Computed values

With HSE03, we obtain for Ge2 Mn2 Tm1 (I4/mmm, #139) (+3% biaxial strain in the (110) plane) a calculated band gap Eg of 0.00 eV.
Calculations on C₆H₆N₂OSe₂ (P2₁, #4) (on the lattice of C6H6N2OS2) with MN12-SX yield a calculated band gap Eg of 1.94 eV.
Calculations on Li1 Na1 S2 Zn1 (Cm, #8) (on the lattice of NaLiMnS2) with HSE06 yield a calculated band gap Eg of 2.85 eV. As measured, unstrained Li1 Na1 S2 Zn1 (alloy, P-3m1) has a band gap of 3.41 eV (UV-Vis transmission).
With rev-vdW-DF2, we obtain for Au1 Sc4 Zr1 (P4/mmm, #123) a calculated band gap Eg of 0.00 eV.